Calculated properties

| Crystal | Symmetry | Case | Method | Remark | Result | measured |
|---|---|---|---|---|---|---|
| CaAl2Si2-type BaMg2As2 | P-3m1 | face: (1 0 1), atoms: as cut | a search for surface states (r2SCAN) | - | theoretical combined extension of occupied and unoccupied surface states into the gap 0.04 eV; theoretical extension of filled surface states into the gap from the valence band edge 0.04 eV; theoretical extension of empty surface states into the gap from the conduction band edge 0.00 eV | - |
| copper palladium telluride (Cu2PdTe6) | P2_1/c | - | r2SCAN+rVV10 | - | crystallographic density Dx 6.59 g/cm3; energy relative to competing phases 101 meV per atom; cohesive energy Ec 3.13 eV/atom; D(EF) 0.34 per eV per atom | - |
| thorium germanide (ThGe) | Pnma | (001) facet | r²SCAN | - | E_surf 1.01 J/m^2 | - |
| wurtzite InP | P63mc | (11-20) surface, sites: 1 | RPA, on RPBE's structures | - | hydrogen adsorption energy in the random phase approximation 0.57 eV | - |
| Ge2Te2Se | Cmc21 | - | r2SCAN+rVV10 | - | formation enthalpy -0.05 eV/atom | - |
| pyrochlore Y2Ti2O7 | Fd-3m | gap: HSE06, wavelength: 589, thickness: 500 | r2SCAN with independent particles and HSE06's gap, at long wavelengths | - | zero-frequency IPA refractive index n(0) 2.18; long-wavelength birefringence in the independent-particle approximation 0.000 | refractive index = 2.34 (quoted bulk value) |
| orthorhombic CuSrO2 | - | - | r2SCAN+U | - | cell volume per atom 14.3 Å3/atom | - |
| MgFe2O9As2 | Pnma | - | r2SCAN+U | - | maximum on-site magnetic moment 4.00 μB; μ0M 0.00 T; energy change from FM to the most stable non-FM ordering -97 meV per magnetic atom | - |
| rock-salt SnAs | Fm-3m | (111) surface | r²SCAN | - | E_surf 0.30 J/m^2 | - |
| Sr3PdAs2 | Pnma | interstitial Co | r2SCAN+rVV10, against HSE06's band edges | - | position of the defect's donor level below E_CBM 0.06 eV; deepest defect transition level, from the nearer of the VBM and CBM 0.06 eV | - |
| strontium platinum indium germanide (SrPt2InGe) | P4/nmm | (100) facet | r²SCAN | - | E_surf 0.85 J/m^2 | - |
| neodymium mercury oxide (Nd2HgO4) | C2/m | (001) facet | r²SCAN | 4f levels left out | ionization potential 6.14 eV | - |
| cesium erbium zinc telluride (CsErZnTe3) | Cmcm | - | HSE06 | - | formation enthalpy -1.29 eV/atom | - |
| Sc-Hf-Ru compound ScHfRu2 | Fm-3m | (331) facet | r2SCAN+rVV10 | - | vacuum work function 3.91 eV | - |
| Zr-Pt-Bi compound Zr6PtBi2 | P-62m | (11-20) facet | r²SCAN | - | E_surf 1.45 J/m^2 | - |
| calcium ruthenium arsenide (CaRu2As2) | I4/mmm | (001) facet | RPBE | - | DFT-RPBE adsorption energy E_ads of O 0.21 eV; *CO adsorption energy ΔE from RPBE -0.41 eV; difference in adsorption energy (O minus CO) calculated with the RPBE functional 0.62 eV | - |
| Co-Sn compound CoSn | P6_3/mmc | - | r²SCAN | - | crystallographic density Dx 8.53 g/cm3; cohesive energy Ec 3.91 eV/atom; D(EF) 0.507 per eV per atom | - |
| Mn-Zn-Ga compound Mn2ZnGa | P4/mmm | - | r²SCAN | - | G 57 GPa; tensile modulus 142 GPa | - |
| ordered BeSn0.5Si0.5P2 | I-4 | - | DD-RSH-CAM with spin-orbit coupling | - | theoretical bandgap 1.70 eV | - |
| Cs2PbNb6Cl18 | R-3 | - | r2SCAN+rVV10 | - | net spin moment 0.00 Bohr magnetons per atom | - |
| Cu3MoSi8P12 | P1 | - | r²SCAN | - | theoretical bandgap 0.00 eV | - |
| MnNi9Ga2 | P4/mmm | - | r²SCAN | - | G 91 GPa; tensile modulus 237 GPa | - |
| PbFeO4B(101) surface | Pnma | - | HSE06, as a correction to r2SCAN+rVV10 | - | HSE06 depth of the valence band maximum below the vacuum level 6.88 eV; HSE06 electron affinity of the most stable surface 3.36 eV | - |
| alpha-Sn2P2O7 | P2_1/c | - | HSE06 | - | net spin moment 0.00 Bohr magnetons per atom | - |